Ni8Sn3 (C2/m) by HSE06 => calculated VBM–CBM gap 0.00 eV
Mn2UGe2 (I4/mmm), biaxial ε_∥ = +3.6%, (001) plane by HSE06 => calculated VBM–CBM gap 0.00 eV [experiment: unstrained Mn2UGe2 (I4/mmm): band gap = 0 eV (a metal, no gap)]
ordered In0.625Ga0.375Se0.875S0.125 (P3m1), external pressure of 1.5 GPa by HSE06+D3 => calculated VBM–CBM gap 1.29 eV
C12H14N4O2 (P21/c) by HSE06+D3 => calculated VBM–CBM gap 4.21 eV
Pb2CdO2I2 (C2/m) by DSH => calculated VBM–CBM gap 3.48 eV
Sn7Ir2Ca (I4/mmm) by HSE12 => calculated VBM–CBM gap 0.00 eV
Mg2TeSO8 (P-4m2) by B1WC => calculated VBM–CBM gap 4.98 eV
ScLuNa2Te4 (P2/m) by PBEsol => calculated VBM–CBM gap 0.71 eV
BiIn3Ag8 (R3m) by HSE06 => calculated VBM–CBM gap 0.00 eV
Pd6Si (P4/mmm), external pressure of 6 GPa by HSE06 => calculated VBM–CBM gap 0.00 eV
CSe2 (P42/mnm), +0.75% [110]/[001] shear strain by HSEsol => calculated VBM–CBM gap 3.21 eV
CsCl-type GaRu, biaxial ε_∥ = -0.75%, (001) plane by HSE06 => calculated VBM–CBM gap 0.00 eV
Sn6CuPd (R-3), lattice parameters set to PdAuSn6 values by BLYP => calculated VBM–CBM gap 0.00 eV
Mo2ZrSe8 (P-3m1) by TPSS => calculated VBM–CBM gap 0.28 eV
Ag5Pt (C2/m) by optPBE-vdW => calculated VBM–CBM gap 0.00 eV
Pt2Si3 (P63/mmc) by HSE06 => calculated VBM–CBM gap 0.00 eV